Pb7SnTe8 (Fm-3m) was studied in AM05, where its volume equals 33.5 Å³ per atom. Within BEEF-vdW, Fe6InGaB (P-6) (FM state) is found to have a volume of 12.7 Å³ per atom. K5AgO2Po (P4/mmm) was studied in DFT (r2SCAN), where its volume equals 30.5 Å³ per atom. ordered Ge0.5Si3.5C (R3m) (under biaxial strain of -0.5% in the (11-20) plane) was studied in DFT (PBEsol), where its volume equals 16.1 Å³ per atom. As measured, LiNbO2 (P63/mmc) has a volume of 9.66 Å³/atom (diffraction). Within SevenNet-0 (machine-learned potential), LiNbO2 (P63/mmc) is found to have a volume of 9.9 Å³ per atom. Within DFT (r2SCAN), PtMoO4 (P-1) is found to have a volume of 10.9 Å³ per atom. Measurements on C6Cl4O2 (P21/c) find a volume of 17.01 Å³/atom (100 K, diffraction). Within r²SCAN+rVV10, chloranil (C6Cl4O2) is found to have a volume of 16.3 Å³ per atom. Cu3Co4Si (I4/mmm) was studied in PET-OMat-S (machine-learned potential), where its volume equals 11.1 Å³ per atom. ZrPt2S6 (C2/m) (uniaxial strain ∥ [010]: -1%) was studied in r²SCAN+D3(BJ), where its volume equals 20.0 Å³ per atom. ordered TiPdSi0.5Ge0.5 (P2_1/m) (P = 8 GPa) was studied in DFT (r2SCAN), where its volume equals 14.5 Å³ per atom. Ag2Ga3Sn (C2/m) was studied in DFT (r2SCAN), where its volume equals 19.1 Å³ per atom. Within optPBE-vdW, RuNiCu5Al (Pmm2) (P = 2 GPa) is found to have a volume of 12.4 Å³ per atom.